PBE+D3(BJ) gives ScSbSeTe2 in R3m a lattice constant a of 4.056 Å, a lattice constant c of 29.20 Å, a density of 5.996 g/cm³, a mean distance to the nearest neighbour of 2.861 Å and a mean spacing of the layers of 9.735 Å.
GGA-PBE predicts that a neutral Cs-on-I antisite in CsI in Fm-3m (32-atom cell, Cs-rich) (remark: doubtful: it includes the strain energy of another functional's geometry) has a formation energy of 2.02 eV.
GGA-PBEsol predicts that the (11-20) surface of Cd5S3SeTe in R3m (8.5 Å film) has an ionization energy of 5.66 eV.
GGA-PBEsol gives δ-hafnium(III) nitride a bulk modulus of 294 GPa. Measurements on HfN (Fm-3m) find a bulk modulus of 260 GPa.
GGA-PBEsol predicts that Sc₂InAl₃Mg₃O₁₂ in Cm, monoclinic has a volume of 10.9 Å³/atom.
MACE-MPA-0+D3(BJ) (machine-learned potential) predicts that CdIn2Se3S in P1 has a formation energy of -0.59 eV/atom.
LDA predicts that the (0 0 1) surface plane of palladium diantimonide (PdSb₂) in C2/c, monoclinic (film 15.0 angstroms in thickness) (remark: doubtful: it includes the strain energy of another functional's geometry) has a surface energy of 0.94 J/m2.
vdW-DF2 gives Br substituting for S (site 3 of 3) in Sn2S3Se in P3m1 (1 in 12) a computed widest gap near the Fermi level of 0.473 eV and a computed gap between filled and empty levels of 0.000 eV.
LDA predicts that In₄P₂AsSb in Pmm2, orthorhombic has a computed band gap of 0.00 eV.
vdW-DF-cx gives a 2D sheet of SnPtSSe₃ in Pm, monoclinic (2 ML) (remark: doubtful) an electron affinity of 4.65 eV.
PET-OMAD-S (machine-learned potential) predicts that Zr3TaSi2Ge2 in Fmmm has a shear modulus (Hill average) of 39.37 GPa, a Young's modulus (Hill average) of 107.5 GPa and a highest zone-centre vibration of the computed cell of 350.7 cm⁻¹.
LDA gives In₂GaSeS₃ in P3m1, trigonal a computed band gap of 0.00 eV.
GGA-PBE gives MgZnGe₂O₆ in R3, rhombohedral a mean electronic relative permittivity of 4.048.
r²SCAN gives Sn2Pb3Ge5 in R3m a density of states within about 0.4 eV of the Fermi level of 0.105 states/eV per atom.
GGA-PBE predicts that the (0 0 1) Sr₂HfZrO₆ surface in P2₁/c, monoclinic (film 5.9 angstroms in thickness) has a surface energy of 1.02 J/m2.
MS2 predicts that Ge substituting for As (4-fold site) in FeNiAs4 in R-3m (1 in 16) has a density of states within about 0.4 eV of the Fermi level of 0.473 states/eV per atom.